Simulation summary

Task: estimate the r²SCAN result for CdNiCr2O6 [P1].
Answer: net moment 0.60 μB/atom

Task: estimate the GGA-PBEsol result for Hf2ZrSi3O12 [P1, triclinic].
Answer: energy of formation -3.09 eV/atom

Task: estimate the TPSS result for Rh2NiCu2 [Immm, orthorhombic] (remark: doubtful: it includes the strain energy of another functional's geometry).
Answer: energy of formation 0.08 eV/atom

Q: What does GGA-PBEsol give for TiRu2NbO8 [Cmmm, orthorhombic]?
A: The net moment is 0.15 μB/atom.

Q: What does MEAM (force field) give for MnFe3 [C2/m, monoclinic] (-0.75% uniaxial strain parallel to [100])?
A: The volume is 11.9 Å³/atom.

Q: What does GGA-PBEsol give for pyrophanite (MnTiO3) (-1.5% (0001) biaxial strain)?
A: The calculated smallest direct gap is 1.165 eV.

Q: What does r²SCAN give for ordered Ta0.25Nb0.75P [Pmm2, orthorhombic] (+2.4% (010) biaxial strain) (remark: doubtful: the k-mesh, or the interpolation on it, may be too coarse)?
A: The density of states within about 0.2 eV of the Fermi level is 0.121 states/eV per atom.

Task: estimate the HSE result for rhombohedral BaTiO3 (-3.6% uniaxial strain parallel to [1-100]).
Answer: calculated band gap 3.86 eV
When unstrained BaTiO3 (perovskite, P4mm) is measured, the band gap is 3.3 eV (approximate).

Q: What does HSE give for Ba2ZrTiO6 [Fm-3m] (+1% uniaxial strain along [001])?
A: The calculated band gap is 3.91 eV.
Experiment gives unstrained Ba2ZrTiO6 (alloy, Pm-3m) a band gap of 3.3 eV (diffuse reflectance).

Task: estimate the GGA-PBEsol result for paraelectric LiNbO3 [R-3c].
Answer: energy of formation -2.61 eV/atom
Experiment gives LiNbO3 (hexagonal, R3c) a formation enthalpy of -1365.2 kJ/mol (298 K).

Q: What does r²SCAN give for Hg2Mn3O8 [C2/m, monoclinic]?
A: The largest spin moment on one atom is 2.868 μB.

Q: What does GGA-PBE give for ordered Sc0.5In0.5N [R-3m, rhombohedral]?
A: The static permittivity is 48.8.

Task: estimate the GGA-PBEsol result for NbMoGa10 [R-3, rhombohedral] (in the unit cell of NbMoAl10).
Answer: calculated band gap 0.00 eV

Q: What does PBE+D3(BJ) give for W3HfS4Se4 [P-6m2, hexagonal]?
A: The energy of formation is -0.85 eV/atom.

Q: What does optB88-vdW give for MnCoNi2 [F-43m, cubic]?
A: The net moment is 1.51 μB/atom.

Task: estimate the HSEsol result for CsRbCu2Hf2N4 [I-42m].
Answer: calculated smallest direct gap 1.845 eV

Task: estimate the GGA-PBEsol result for Pb7Sn [P3m1, trigonal].
Answer: elastic constant C33 49.04 GPa and elastic constant C44 7.07 GPa

Q: What does PBE+D3(BJ) give for ordered PtS0.5Se0.5Te [P3m1, trigonal]?
A: The energy of formation is -0.02 eV/atom.

Task: estimate the GGA-PBEsol result for Sr2ZrSnO6 [I4/m, tetragonal] (ε_biax = +1.5% in the (100) plane, all other strains zero) (remark: doubtful).
Answer: hole mass (harmonic mean over directions) 2.342 m_e and energy relative to the unstrained cell 6.662 meV/atom

Q: What does SevenNet-l3i5 (machine-learned potential) give for Ge3Si11 [R3m, rhombohedral] (-1% uniaxial strain parallel to [0001])?
A: The volume is 21.0 Å³/atom.

Task: estimate the GGA-PBE result for Tl2CdGeTe4 [I-42m, tetragonal] (+2% uniaxial strain parallel to [001]) (remark: without LO-TO splitting).
Answer: top optical phonon 205 cm-1

Task: estimate the PET-OMat-S+D3(BJ) (machine-learned potential) result for Al4SbPS3 [P-6m2, hexagonal].
Answer: volume 20.4 Å³/atom

Task: estimate the GGA-PBEsol result for FeCo3PtNi3 [P-4m2, tetragonal] (+1.6% uniaxial deformation along [001], cell otherwise fixed).
Answer: density of states within about 0.2 eV of the Fermi level 1.054 states/eV per atom, spin polarisation near the Fermi level -64.78 %, largest spin moment on one atom 2.693 μB, energy relative to the unstrained cell 2.793 meV/atom and uniaxial stress, positive in tension 4.974 GPa

Task: estimate the SCAN result for α-B6O (-4.5% uniaxial strain parallel to [0001]).
Answer: hole mass (harmonic mean over directions) 0.474 m_e, energy relative to the unstrained cell 24.03 meV/atom and uniaxial stress, positive in tension -23.56 GPa

Q: What does MACE-MPA-0 (machine-learned potential) give for BaSeO [Cc, monoclinic] (remark: doubtful: it relaxed to a cell whose proportions differ from the given one's by over 8%; without LO-TO splitting)?
A: The top optical phonon is 464 cm-1.

Task: estimate the MACE-MPA-0 (machine-learned potential) result for YLaSb2Te2 [P4mm, tetragonal].
Answer: volume 30.2 Å³/atom

Q: What does GGA-PBEsol give for bcc Bi?
A: The density of states within about 0.2 eV of the Fermi level is 0.643 states/eV per atom and the mean Fermi velocity is 13.76 10⁵ m/s.

Task: estimate the GGA-PBEsol result for a sheet of BiSb5Se2Te7 (remark: doubtful).
Answer: ionization energy 5.09 eV

Q: What does r²SCAN give for NaMnAs [P4/nmm, tetragonal]?
A: The largest spin moment on one atom is 3.829 μB.
Measurements on NaMnAs (P4/nmm) find an ordered moment of 4.01 μB (powder, for Mn, 14 K, neutron diffraction).

Task: estimate the GGA-PBE result for Pb2MoO5 [C2/m, monoclinic].
Answer: hole mass (harmonic mean over directions) 2.260 m_e

Q: What does GGA-PBEsol give for ordered Mg0.4Zn0.6S0.8Se0.2 [R3m, rhombohedral] (+3% (0001) biaxial strain)?
A: The lattice constant a is 4.029 Å, the lattice constant c is 46.84 Å, the density is 3.420 g/cm³, the mean distance to the nearest neighbour is 2.373 Å, the shortest distance from Mg to its first shell of neighbours is 2.437 Å and the longest distance from Mg to its first shell of neighbours is 2.585 Å.

Task: estimate the GGA-PBEsol result for Li2ZrSeO6 [R3, rhombohedral].
Answer: mean electron mass 0.86 m_e